First-principles data

DFT (r2SCAN) gives cubic K₂UZrO₆ (Fm3̄m, #225) (remark: without LO-TO splitting) a highest-frequency Γ mode without LO–TO splitting of 838 cm⁻¹.
DFT (r2SCAN) gives Li2HPO4 (Pnma) (remark: without LO-TO splitting) a highest-frequency Γ mode without LO–TO splitting of 3432 cm⁻¹.
DFT (r2SCAN) predicts that scheelite-type BaWO4 (I41/a) (remark: without LO-TO splitting) has a highest-frequency Γ mode without LO–TO splitting of 938 cm⁻¹. In the lab, BaWO4 (I41/a) shows a highest zone-centre phonon of 926 cm⁻¹ (scheelite, single crystal, 300 K, Raman scattering).
DFT (r2SCAN) predicts that tetragonal Lu₈Os₃O₁₂F₂₄ (P4̄m2, #115) (remark: without LO-TO splitting) has a highest-frequency Γ mode without LO–TO splitting of 1035 cm⁻¹.
r²SCAN+rVV10 gives K3Nb3O6(BO3)2 (P31m) (remark: without LO-TO splitting) a highest-frequency Γ mode without LO–TO splitting of 1333 cm⁻¹.
r²SCAN+rVV10 gives monoclinic Na₂Be₃Al₂F₁₄ (P2₁, #4) (remark: without LO-TO splitting) a highest-frequency Γ mode without LO–TO splitting of 949 cm⁻¹.
DFT (r2SCAN) gives rhombohedral YAc₂ScO₆ (R3, #146) (remark: without LO-TO splitting) a highest-frequency Γ mode without LO–TO splitting of 660 cm⁻¹.
DFT (r2SCAN) predicts that monoclinic LiIr(SO₄)₂ (C2/m, #12) (remark: without LO-TO splitting) has a highest-frequency Γ mode without LO–TO splitting of 1322 cm⁻¹.
DFT-PBEsol predicts that Na3Al(PO4)2 (R3) (remark: without LO-TO splitting) has a highest-frequency Γ mode without LO–TO splitting of 1206 cm⁻¹.
DFT (r2SCAN) gives orthorhombic K₂AuAs (Cmcm, #63) (remark: without LO-TO splitting) a highest-frequency Γ mode without LO–TO splitting of 210 cm⁻¹.
r²SCAN+rVV10 gives monoclinic AlC₂O₃ (C2/m, #12) (remark: without LO-TO splitting) a highest-frequency Γ mode without LO–TO splitting of 1833 cm⁻¹.
r²SCAN+rVV10 gives LiBePdBr5 (Pm) (remark: without LO-TO splitting) a highest-frequency Γ mode without LO–TO splitting of 540 cm⁻¹.
hybrid DFT (HSE06) gives Mg8H15F (Cm) (remark: without LO-TO splitting) a highest-frequency Γ mode without LO–TO splitting of 1462 cm⁻¹.
DFT (r2SCAN) gives tetragonal ThSe₂ (P4/n, #85) (remark: without LO-TO splitting) a highest-frequency Γ mode without LO–TO splitting of 203 cm⁻¹.
DFT-PBE gives tetragonal NaBiF₄ (P4/mmm, #123) (remark: without LO-TO splitting) a highest-frequency Γ mode without LO–TO splitting of 360 cm⁻¹.
r²SCAN+rVV10 gives orthorhombic SnP₂S₆ (Fdd2, #43) (remark: without LO-TO splitting) a highest-frequency Γ mode without LO–TO splitting of 607 cm⁻¹.
hybrid DFT (HSE06) gives tetragonal TaBO₄ (I4₁/amd, #141) (remark: without LO-TO splitting) a highest-frequency Γ mode without LO–TO splitting of 1015 cm⁻¹.
DFT (r2SCAN) gives rhombohedral NaLiNb₂N₄ (R3̄m, #166) (remark: without LO-TO splitting) a highest-frequency Γ mode without LO–TO splitting of 671 cm⁻¹.
DFT (r2SCAN) predicts that monoclinic NaCu₃Te₂ (C2/m, #12) (remark: without LO-TO splitting) has a highest-frequency Γ mode without LO–TO splitting of 214 cm⁻¹.
DFT (r2SCAN) predicts that monoclinic NbVO₅ (Cc, #9) (remark: without LO-TO splitting) has a highest-frequency Γ mode without LO–TO splitting of 1012 cm⁻¹.
r²SCAN+rVV10 gives CuAlTe2 (I-42d) (remark: without LO-TO splitting) a highest-frequency Γ mode without LO–TO splitting of 323 cm⁻¹.
DFT (r2SCAN) gives Ba2IrNbO6 (P4/mmm) (remark: without LO-TO splitting) a highest-frequency Γ mode without LO–TO splitting of 773 cm⁻¹.
r²SCAN+rVV10 gives rhombohedral CaInCl₃ (R3̄, #148) (remark: without LO-TO splitting) a highest-frequency Γ mode without LO–TO splitting of 242 cm⁻¹.
DFT (r2SCAN) predicts that dolomite-type BaSn(BO₃)₂ (remark: without LO-TO splitting) has a highest-frequency Γ mode without LO–TO splitting of 1240 cm⁻¹.